Simulation summary

r2SCAN+rVV10 gives SrBi2O4 [P4/mmm, #123] a formation energy of -1.79 eV per atom.
r2SCAN predicts that BaB2C2 [P4/mbm, #127] has a formation energy of -0.29 eV per atom.
PBE0 predicts that LiBaCl3 [R-3c, #167] has a formation energy of -2.42 eV per atom.
r2SCAN+rVV10 gives Tl3PbF5 [I4, #79] a formation energy of -2.03 eV per atom.
r2SCAN predicts that Cu2CrO4 [I41/amd, #141] has a formation energy of -1.30 eV per atom.
r2SCAN gives LiIrCdH6 [F-43m, #216] a formation energy of -0.28 eV per atom.
r2SCAN+rVV10 predicts that Gd2Mn2Cl [P63/mmc] has a formation energy of -0.69 eV per atom.
r2SCAN+rVV10 gives Li2InAlSe4 [Pc, #7] a formation energy of -1.14 eV per atom.
r2SCAN+rVV10 predicts that orthorhombic lithium magnesium nitride has a formation energy of -0.81 eV per atom.
r2SCAN+D4 predicts that C2NS2Cl3 [P-1, #2] has a formation energy of -0.03 eV per atom.
r2SCAN predicts that MgPtAu4 [Cmmm, #65] has a formation energy of -0.33 eV per atom.
r2SCAN+U+rVV10 predicts that cobalt orthovanadate [Cmce, #64] has a formation energy of -1.90 eV per atom.
PBE gives Mn2Ga2S5 [P-3m1, #164] a formation energy of -0.62 eV per atom.
HSE06 predicts that MgAl4C4 [R-3m] has a formation energy of 0.08 eV per atom.
r2SCAN+D4 gives lanthanum sulfide iodide [P63mc, #186] a formation energy of -2.11 eV per atom.
r2SCAN+U predicts that RbFeO3 [P63/mmc, #194] has a formation energy of -1.34 eV per atom.
r2SCAN predicts that ReNi2Ir [Pmmn, #59] has a formation energy of -0.03 eV per atom.
r2SCAN predicts that Ca2Ir9B6 [P6/mmm, #191] has a formation energy of -0.52 eV per atom.
PBE predicts that Na2EuHg2 [P-3m1, #164] has a formation energy of -0.27 eV per atom.
r2SCAN gives LiMgIn2P3 [I-4m2] a formation energy of -0.54 eV per atom.
PBE gives CaPdSn [Pnma, #62] a formation energy of -0.80 eV per atom.
HSEsol gives BaHgO2 [R-3m, #166] a formation energy of -1.69 eV per atom.
r2SCAN+rVV10 predicts that Li2ZnS2 [P-4m2, #115] has a formation energy of -1.18 eV per atom.
When NbC (Fm-3m) is measured, the formation enthalpy is -141 kJ/mol, or -0.731 eV per atom. r2SCAN gives niobium carbide [P63/mmc, #194] a formation energy of -0.26 eV per atom.
r2SCAN predicts that LuCuMg3S5 [Imm2] has a formation energy of -1.55 eV per atom.
r2SCAN+U gives LiCrTcO4 [P21, #4] a formation energy of -2.09 eV per atom.
Measurements on CuGaSe2 (I-42d) find a formation enthalpy of -316.6 kJ/mol. r2SCAN+rVV10 gives chalcopyrite copper gallium diselenide [I-42d, #122] a formation energy of -0.56 eV per atom.
HSE06 predicts that Hf2GeO6 [C2/c] has a formation energy of -2.96 eV per atom.
r2SCAN predicts that Li4Ni2Pt3Ge [R-3m] has a formation energy of -0.45 eV per atom.
r2SCAN predicts that GdRhPb2 [Cmcm, #63] has a formation energy of -0.50 eV per atom.
PBE gives ThCr2Si2-type SrCo2P2 a formation energy of -0.85 eV per atom.
r2SCAN gives thallium oxyfluoride [R-3m, #166] a formation energy of -1.34 eV per atom.